First-principles data

compound; symmetry; measured; functional; result
Sr3As4; Fdd2; -; r2SCAN+rVV10; ΔEf -1.16 eV atom⁻¹
Be2ZnS3; Fdd2; -; a hybrid's calculation of manganese's light (HSE06 ΔSCF on r2SCAN+U's structure, scaled to measurement); Mn²⁺ photoluminescence (PL) energy 2.01 eV
CaAl2Si2-type Cd2BaAs2; -; band gap = 0.73 eV (powder, photoluminescence); HSE06; "theoretical minimum direct band gap 0.92 eV; theoretical band gap including spin-orbit coupling 0.81 eV; density 6.14 g/cm^3; energy above the convex hull of competing phases -88 meV per atom"
ThCr2Si2-type Ni2LaAs2; -; -; r²SCAN; volume per atom 17.3 Å3/atom